First-principles data

Formula; Space group; Case; Functional; Result; measured
CoV2; #225; -; DFT-PBEsol; "density of states within about 0.2 eV of the Fermi level 1.761 states/eV per atom; mean Fermi velocity 2.368 10⁵ m/s"; -
Co2GeSi; #123; -; DFT (LDA); "density of states within about 0.2 eV of the Fermi level 0.682 states/eV per atom; mean Fermi velocity 3.082 10⁵ m/s; spin polarisation near the Fermi level -1.32 %; largest spin moment on one atom 0.350 μB"; -
tetragonal MoO2; -; 5 GPa, relaxed from P-421m; DFT-PBE; "density of states within about 0.2 eV of the Fermi level 0.322 states/eV per atom; spin polarisation near the Fermi level 58.60 %; largest spin moment on one atom 1.121 μB; enthalpy relative to the rutile structure 0.000 meV/atom"; -
PdTe2; P-3m1; at 1 GPa; MS2; density of states within about 0.2 eV of the Fermi level 0.479 states/eV per atom; -
MoReSSe3; -; two-dimensional (2D) nanosheet, uniaxial Δa/a0 = +2.4%, with a the shortest lattice vector; DFT-PBE; density of states within about 0.2 eV of the Fermi level 0.542 states/eV per atom; -
L10 FePd; -; -; AM05; "density of states within about 0.2 eV of the Fermi level 0.647 states/eV per atom; mean Fermi velocity 4.673 10⁵ m/s; spin polarisation near the Fermi level -57.69 %; largest spin moment on one atom 2.880 μB"; ordered moment 3.01 μB (for Fe, extrapolated from room temperature to 0 K, by neutron diffraction)
Ge3SiSn2; #44; +1% (001) biaxial strain; RPBE; density of states within about 0.2 eV of the Fermi level 0.044 states/eV per atom; -
beta-tin Si; #141; [110] axis strained uniaxially by +1.2%; DFT-r2SCAN; "density of states within about 0.2 eV of the Fermi level 0.334 states/eV per atom; mean Fermi velocity 13.14 10⁵ m/s; energy relative to the unstrained cell 1.546 meV/atom; uniaxial stress, positive in tension 2.229 GPa"; -